DFT results

- tetragonal rutile stannic oxide: r2SCAN+rVV10, corrected for spin-orbit coupling formation energy from the elements -1.95 eV per atom; vs experiment: formation enthalpy -580.7 kJ/mol (tetragonal, 298 K)
- Pb₅S₂I₆ (No. 12): r2SCANh V/N 37.3 Å3/atom; vs experiment: volume 35.26 Å³/atom (diffraction)
- B31 nickel monosilicide: HSE06 length of lattice vector a 5.100 Å, cell parameter along the b axis 3.352 Å, c 5.516 Å; vs experiment: a = 5.15, b = 3.35, c = 5.6 Å (powder, X-ray diffraction, on the paper's own axes)
- half-Heusler CoZrSb: LDA elastic stiffness coefficient c33 311 GPa, elastic stiffness coefficient c44 75.7 GPa, elastic stiffness coefficient c66 75.7 GPa
- SbF₃ (antimony(III) fluoride) (No. 40): PBE formation energy from the elements -2.32 eV per atom; vs experiment: formation enthalpy -2.372 eV/atom (orthorhombic, 298 K)
- beta-FeB (Pnma): revPBE formation energy from the elements -0.35 eV per atom; vs experiment: formation enthalpy -70 kJ/mol (approximate value)
- CuAl2O4 (Fd-3m): r2SCAN+U V/N 9.3 Å3/atom; vs experiment: volume 9.33 Å³/atom (diffraction)
- red bronze Mo₃KO₉ (No. 12): r2SCAN+U spin moment at the Mo site 0.18 Bohr magnetons
- nine-layer rhombohedral barium ruthenium trioxide: rVV10 spin moment at the Ru site 0.62 Bohr magnetons
- orthorhombic lead dibromide, using the r2SCAN-rVV10 relaxed structure: an optimally tuned hybrid with spin-orbit coupling calculated band gap E_g 4.05 eV; vs experiment: optical gap 3.97 eV (8 K, polarized reflectance)
- Ba₄NaSb₃O₁₂ (No. 229): r2SCAN+rVV10 V/N 14.1 Å3/atom; vs experiment: volume 14.18 Å³/atom (298 K, diffraction)
- YCd₄O₁₀B₃ (No. 8): LAK V/N 12.3 Å3/atom; vs experiment: volume 11.94 Å³/atom (293 K, diffraction)